* C15 TaV2 [Fd-3m], -3% uniaxial strain along [110], other dimensions held: HISS softest optical mode frequency at q = 0 (negative if unstable) 72.93 cm^-1
* strontium orthostannate [Cmce]: r²SCAN+D3(BJ)-ATM static dielectric constant κ 17.3
* anti-Ruddlesden–Popper Ca4Bi2O, +3% shear strain between [100] and [001]: r²SCAN+D3(BJ)-ATM E_strained − E_unstrained 2.086 meV per atom, σ_shear 0.855 GPa
* MoPd4 [R-3m], +1.5% biaxial strain in the (0001) plane: rSCAN average DOS within approximately ±0.2 eV of the Fermi level 1.285 states/eV per atom
* Li4NCl [R-3m], +1% biaxial strain in the (0001) plane: PBE0@PBE calculated bandgap 3.58 eV
* ZrTiN2 [R-3m]: DFT (PBEsol) average volume per atom 10.6 A^3/atom
* Ti6CSb [R-3]: MACE-MPA-0 (machine-learned potential) elastic stiffness coefficient c44 49.90 GPa, Poisson's ratio (Voigt–Reuss–Hill average) 0.303, aggregate compressional wave velocity V_P 6.133 km s⁻¹, transverse wave speed c_T in a polycrystalline solid 3.261 km s⁻¹, Debye temperature Θ_D from the average sound velocity 429.8 K
* In5AlP4As2 [P3m1], +2.4% biaxial strain in the (0001) plane: DFT (PBEsol) softest optical mode frequency at q = 0 (negative if unstable) 31.94 cm^-1
* BaSrPt2Ni2 [Imm2]: DFT (PBEsol) average DOS within approximately ±0.4 eV of the Fermi level 0.631 states/eV per atom, Γ-point frequency of the computational cell's topmost phonon branch 192.5 cm^-1, alloy formation enthalpy from the Imma parent compounds SrPtNi and BaPtNi 12.71 meV per atom
* boron nitride [Fmm2]: DD-PBE0 calculated bandgap 5.27 eV [lab value: BN (h-BN, P63/mmc): band gap = 6.1 eV]
* W4Nb3 [I4/mmm]: DFT (r2SCAN) softest optical mode frequency at q = 0 (negative if unstable) 65.63 cm^-1
* tungsten(VI) oxytetrachloride [I4]: r²SCAN+rVV10 average volume per atom 23.1 A^3/atom [lab value: volume = 23.94 Å³/atom (diffraction)]
* Y3Co2Ga [P4/mmm]: DFT (r2SCAN) average DOS within approximately ±0.2 eV of the Fermi level 0.472 states/eV per atom, VRH shear modulus G 46.59 GPa, Hill Young's modulus E_H 114.9 GPa, elastic stiffness coefficient c11 130.2 GPa, elastic stiffness coefficient c12 37.64 GPa, elastic stiffness coefficient c13 44.31 GPa
* CaTiNbIr2 [I-4m2]: vdW-DF-C09 heat of formation -0.55 eV atom⁻¹
* rhombohedral boron monosulfide: rev-vdW-DF2 average volume per atom 13.6 A^3/atom
* CaCu2SiS4 [I-42m]: DFT (r2SCAN) average volume per atom 19.6 A^3/atom
* MgZn2CdTe2Se2 [Pm]: DFT (PBEsol) heat of formation -0.61 eV atom⁻¹
* HgSc4As4Se [R3m]: DFT (r2SCAN) (remark: doubtful) orientationally averaged effective hole mass (harmonic average) 0.657 m0
* SrPtAs [P-6m2]: DFT (r2SCAN) mass density 8.366 g/cm^3, mean nearest-neighbor separation 2.755 Å, unit-cell edge length a 4.268 Å, lattice constant c 4.500 Å, average Sr-site bond length (12 nearest neighbors) 3.337 Å
* Zn3CdSb8 [P1]: DFT (r2SCAN) (remark: doubtful) conduction-band effective mass 0.34 m0
* Cs2KLa3Te5Se [P1]: DFT (r2SCAN) average volume per atom 41.5 A^3/atom
* ScTi3N4 [Cmmm]: DFT (r2SCAN) calculated bandgap 0.00 eV
* ScTiMn4 [F-43m]: DFT (PBEsol) softest optical mode frequency at q = 0 (negative if unstable) 171.3 cm^-1
* GaAlNP [P3m1], +4.5% uniaxial strain along [0001]: hybrid DFT (HSE06) E_strained − E_unstrained 24.27 meV per atom, uniaxial stress (+ tensile, − compressive) 10.91 GPa
* In2Al3P4Sb [Cm]: DFT (r2SCAN) unit-cell edge length a 13.44 Å, b-axis length 4.091 Å, lattice constant c 9.990 Å, mass density 3.846 g/cm^3, mean nearest-neighbor separation 2.433 Å, interaxial angle β in the conventional cell 119.0 °
* Zr2Pd3Ag [P4mm]: SevenNet-0 (machine-learned potential) Γ-point frequency of the computational cell's topmost phonon branch 182.8 cm^-1
* CsScO2 [P63/mmc]: MACE-MPA-0 (machine-learned potential) average volume per atom 16.6 A^3/atom
* Y3Sc5O4 [C2]: DFT (r2SCAN) (remark: without LO-TO splitting) highest-frequency Γ mode without LO–TO splitting 463 cm^-1
* CuAl2PS2 [I-4m2]: DFT (PBEsol) (remark: doubtful) mean clamped-ion dielectric constant 7.346, directionally averaged lattice thermal conductivity κ_L at room temperature 10.05 W/mK, lattice contribution to the thermal conductivity normal to the c axis at room temperature 12.03 W/mK, lattice contribution to the c-axis thermal conductivity at room temperature 6.089 W/mK, average κ_L at room temperature (isotopically pure) 10.10 W/mK, zero-frequency electronic refractive index (directional average) 2.710
* ZnIn2SnN4 [I-4], +6.75% shear strain between [100] and [001]: DFT (r2SCAN) mean nearest-neighbor separation 2.078 Å, shortest Zn nearest-neighbour distance 2.035 Å, maximum distance from Zn to its first-shell neighbors 2.086 Å
* GaAl3N3P [Amm2], -1% uniaxial strain along [010]: r²SCANh calculated smallest direct gap 0.522 eV
* La2CoSn [R3m]: DFT (LDA) heat of formation -0.36 eV atom⁻¹